First-principles data

CrSiTe3 (space group R-3) by HISS → largest spin moment on one atom 3.522 μB; vs observed: ordered moment = 2.86 μB (layered rhombohedral, single crystal, for Cr, 2 K, dc magnetization)
TaCs2OI4Br (space group I4mm, #107) by PBEsol (remark: without LO-TO splitting) → highest zone-center phonon frequency 924 cm-1
Al2AgLiSe4 (space group I-42m, #121) by DD-RSH-CAM → theoretical smallest direct gap 3.155 eV
Hg3SnS4 (space group P-43m, #215) by HSE06 (remark: without LO-TO splitting) → highest zone-center phonon frequency 267 cm-1
HgPbK2Cl6 (space group R3, #146) by LDA → mean electron effective mass 0.47 m_e
YSr2Ba (space group P4/mmm, #123) by r2SCAN+SOC → density of states within about 0.2 eV of the Fermi level 1.253 states/eV per atom, mean Fermi velocity 1.867 10⁵ m/s
ScSrNaF6 (space group P312, #149) by PBEsol → static dielectric constant 7
SnZrS3Te (space group P3m1, #156) by vdW-DF2 → volume 28 Å³/atom